DFT results

When Y2GeTe4 (space group P1) is calculated with r2SCAN+rVV10, the formation energy is -1.20 eV/atom.
When FeSeF7 (space group C2) is calculated with r2SCAN+U+rVV10, the formation energy is -2.17 eV/atom.
When B2 ZnRh (spin polarisation off) is calculated with r²SCAN, the formation energy is -0.44 eV/atom.
We ran HSE06+D3 on CoCuBi2O6 (space group P21/c) and found that its formation energy is -0.99 eV/atom.
We ran r²SCAN on CuZr2MoN4 (space group P1) and found that its formation energy is -1.13 eV/atom.
We ran PBEsol on Mo8Al2CoS20 (space group P-3m1) and found that its formation energy is -0.90 eV/atom.
Measurements on TaNaO3 (orthorhombic perovskite, Pnma) find a formation enthalpy of -1378 kJ/mol (powder, 298 K, oxide melt solution calorimetry with thermochemical cycle). When tetragonal perovskite TaNaO3 is calculated with r²SCAN, the formation energy is -2.90 eV/atom.
We ran r²SCAN on MgSc5Si (space group C2/m) and found that its formation energy is -0.27 eV/atom.
When Nb3Li2O3 (space group Cm) is calculated with r²SCAN, the formation energy is -1.93 eV/atom.
As measured, Ca2B6O11 (phase not stated) has a formation enthalpy of -1290 kcal/mol (single crystal, 298 K). When Ca2B6O11 (space group P4bm) is calculated with r²SCAN, the formation energy is -2.72 eV/atom.
In the lab, SbF3 (orthorhombic, Ama2) shows a formation enthalpy of -915.5 kJ/mol (298 K). When SbF3 (space group P4212) (spin polarisation off) is calculated with r²SCAN, the formation energy is -2.42 eV/atom.
When TiRu3O6 (space group P6/mmm) is calculated with r2SCAN+U, the formation energy is -1.47 eV/atom.